InGa2Al3As6 in P31m / MACE-MPA-0 (machine-learned potential) / incompressibility: 68 GPa
SiSSe in P3m1, on the lattice of GeSSe / PBE+D3(BJ) / incompressibility: 30 GPa
Ca2SbBr in P-6m2 / PET-OMat-S (machine-learned potential) / incompressibility: 26 GPa
Cu4SnN4 in P-43m / PET-OMat-S (machine-learned potential) / incompressibility: 142 GPa
antiperovskite Ca$_3$OSn / r2SCAN / incompressibility: 60 GPa
cubic hafnia in Fm-3m, on the lattice of CeO2 / LDA / incompressibility: 98 GPa [expt.: unstrained HfO2 (PbCl2 type, Pnma): bulk modulus = 340 GPa]
orthorhombic Al$_8$CuNbRh$_2$ in Cmmm / MACE-MPA-0 (machine-learned potential) / incompressibility: 113 GPa
cubic SrZrO3 in Pm-3m / LDA / incompressibility: 179 GPa [expt.: SrZrO3 (Pnma): bulk modulus = 157 GPa (powder, quoted from McKnight et al. and Knight and Bull)]